DFT results

Task: estimate the rev-vdW-DF2 result for LiPS3 (space group C2/m) (remark: doubtful: it includes the strain energy of another functional's geometry).
Answer: formation energy from the elements -0.68 eV/atom

Task: estimate the r2SCAN result for RbLaIrO4 (space group I4mm) (remark: doubtful: it includes the strain energy of another functional's geometry).
Answer: formation energy from the elements -1.99 eV/atom

Q: What does r²SCAN+D3(BJ) give for rock-salt lithium chloride (space group Fm$\bar{3}$m)?
A: The formation energy from the elements is -2.15 eV/atom.
Experimentally, it has a formation enthalpy of -408.5 kJ/mol (compiled standard enthalpy).

Task: estimate the PBEsol result for Mg$_2$CdZn$_3$S$_6$ (space group P3m1).
Answer: formation energy from the elements -0.96 eV/atom

Q: What does PBEsol give for Cd$_3$Se$_2$Te (space group Immm) (remark: doubtful: it includes the strain energy of another functional's geometry)?
A: The formation energy from the elements is -0.37 eV/atom.

Q: What does PET-OMAD-S (machine-learned potential) give for In$_3$Ga$_2$SbN$_6$ (space group P3m1)?
A: The formation energy from the elements is 0.02 eV/atom.

Task: estimate the WC result for W$_2$RuFe$_3$ (space group Ama2) (remark: doubtful: it includes the strain energy of another functional's geometry).
Answer: formation energy from the elements 0.02 eV/atom

Task: estimate the SevenNet-0 (machine-learned potential) result for In$_2$CuSn (space group P$\bar{3}$m1) (remark: doubtful: it relaxed to a cell whose proportions differ from the given one's by over 8%).
Answer: formation energy from the elements 0.08 eV/atom

Q: What does PET-MAD-S 1.6 (machine-learned potential) give for ZrNbSi$_4$ (space group Amm2)?
A: The formation energy from the elements is -0.55 eV/atom.

Task: estimate the MACE-MPA-0 (machine-learned potential) result for Sn7C (space group Amm2).
Answer: formation energy from the elements 0.36 eV/atom

Q: What does MACE-MPA-0 (machine-learned potential) give for BaSrRuTiO$_6$ (space group P4/nmm)?
A: The formation energy from the elements is -2.57 eV/atom.

Task: estimate the PBE result for InAlAsBi (space group P3m1).
Answer: formation energy from the elements -0.05 eV/atom

Q: What does LDA give for LaCd$_4$ (space group I4/mmm)?
A: The formation energy from the elements is -0.27 eV/atom.

Task: estimate the LDA result for HfGeSiO$_6$ (space group P2) (remark: doubtful: it includes the strain energy of another functional's geometry).
Answer: formation energy from the elements -2.80 eV/atom

Q: What does PBE give for Pb2HfTiO6 (space group Amm2)?
A: The formation energy from the elements is -2.38 eV/atom.

Q: What does PBE give for TiReS$_2$Se$_2$ (space group P3m1) (remark: doubtful: it includes the strain energy of another functional's geometry)?
A: The formation energy from the elements is -0.65 eV/atom.